With r2SCAN, we obtain for Pb<sub>3</sub>Th<sub>5</sub> [P6<sub>3</sub>/mcm] a surface energy of the most stable facet and termination of 0.96 J m-2 and a Φ (lowest-energy face, lowest-energy termination) of 3.54 eV.
With HSE06, we obtain for ScInP<sub>2</sub>O<sub>8</sub> [I-4m2] a volume of 10.8 Å^3/atom.
With r2SCAN, we obtain for a Co<sub>3</sub>Fe<sub>2</sub>Si(01-12) slab [P-3m1] an E<sub>surf</sub> of 2.41 J m-2.
With r2SCAN, we obtain for Al<sub>2</sub>CuMn [P4/mmm] a magnetic moment per atom of 0.00 μB per atom.
Calculations on a Zr<sub>5</sub>ScN<sub>4</sub>(11-2) slab [C2/m] with PBEsol yield an E<sub>vac</sub> − E<sub>F</sub> of 3.16 eV.
Calculations on MgLi<sub>4</sub>Sb<sub>2</sub> [R-3m] with r2SCAN+rVV10 yield a bulk modulus B<sub>0</sub> of 36 GPa.
With r2SCAN, we obtain for Bi<sub>6</sub>O<sub>8</sub>S [C2/m] a density of 8.26 g/cm³, an energy relative to competing phases of 79 meV/atom and a cohesion energy of 3.75 eV/atom.
With r2SCAN, we obtain for PbAuLa [P6<sub>3</sub>/mmc] a density of 10.82 g/cm³, an energy relative to competing phases of 101 meV/atom, a cohesion energy of 4.17 eV/atom and a N(E<sub>F</sub>) of 0.18 per eV per atom.
Calculations on Sn<sub>2</sub>AgSb<sub>3</sub> [Cc] with r2SCAN+rVV10 yield a formation energy E<sub>f</sub> of the most favorable swap defect between two different elements of 0.52 eV.
With HSE06, we obtain for Bi2SiO5 [Cmc21] a theoretical minimum direct energy gap of 4.04 eV.
With r2SCAN+rVV10, we obtain for BaIn2Sb4 [P21/c] a density of 5.45 g/cm³, an energy relative to competing phases of 87 meV/atom and a cohesion energy of 3.09 eV/atom. When BaIn2Sb4 (orthorhombic, Pnma) is measured, the density is 6.327 g/cm³ (calculated from lattice parameters).
Calculations on Bi<sub>2</sub>CoHf<sub>6</sub> [P-62m] with r2SCAN yield a bulk modulus B<sub>0</sub> of 122 GPa.
With HSE06, we obtain for TaMgBiCaO<sub>6</sub> [Pc] a theoretical minimum direct energy gap of 4.59 eV, a theoretical electronic band gap E<sub>g</sub> with SOC included of 3.73 eV, a density of 7.49 g/cm³ and an energy relative to competing phases of 23 meV/atom.
Calculations on a Mg<sub>3</sub>Ca<sub>4</sub>(21-31) slab [R-3] with r2SCAN yield an E<sub>surf</sub> of 0.64 J m-2.
With r2SCAN, we obtain for the (11-20) surface of Hf5NiSn3 [P63/mcm] (no spin) an E<sub>vac</sub> − E<sub>F</sub> of 4.19 eV.
With r2SCAN, we obtain for a MgCaF<sub>4</sub>(210) slab [P2<sub>1</sub>/c] an E<sub>surf</sub> of 0.60 J m-2.
Calculations on GeSiO4 [I-4] with r2SCAN yield a magnetic moment per atom of 0.00 μB per atom.
Calculations on CdAu<sub>4</sub>Pd<sub>7</sub> [P-1] with RPBE (remark: on (001)) yield an EDL capacitance calculated with the RPBE functional of 13.8 μF/cm² and a potential of zero charge (RPBE) of 0.38 V.
Calculations on thallium bismuth telluride [R-3m] with HSE06+D3 yield a formation energy from the elements of -0.31 eV/atom.
With HSE06, we obtain for gallium iodate [P6<sub>3</sub>] a theoretical VBM–CBM gap of 4.89 eV. When Ga(IO3)3 (P63) is measured, the band gap is 3.94 eV (powder, optical measurement).
With r2SCAN+U, we obtain for cubic perovskite strontium ferrate(IV) [Pm-3m] a formation energy from the elements of -2.24 eV/atom.
With r2SCAN, we obtain for Al<sub>2</sub>GeO<sub>5</sub> [Pnnm] a volume of 11.3 Å^3/atom.
Calculations on an AlSb<sub>3</sub>O<sub>6</sub>(010) slab [Cmc2<sub>1</sub>] with DD-RSH-CAM, as a correction to r2SCAN+rVV10 (remark: the crystal distorts in a learned potential) yield a depth of the valence band maximum below the vacuum level from DD-RSH-CAM of 7.25 eV and an electron affinity (EA) from the DD-RSH-CAM hybrid functional of 2.32 eV.
With r2SCAN, we obtain for MgBiSe<sub>2</sub>I [C2/m] a theoretical VBM–CBM gap of 2.00 eV.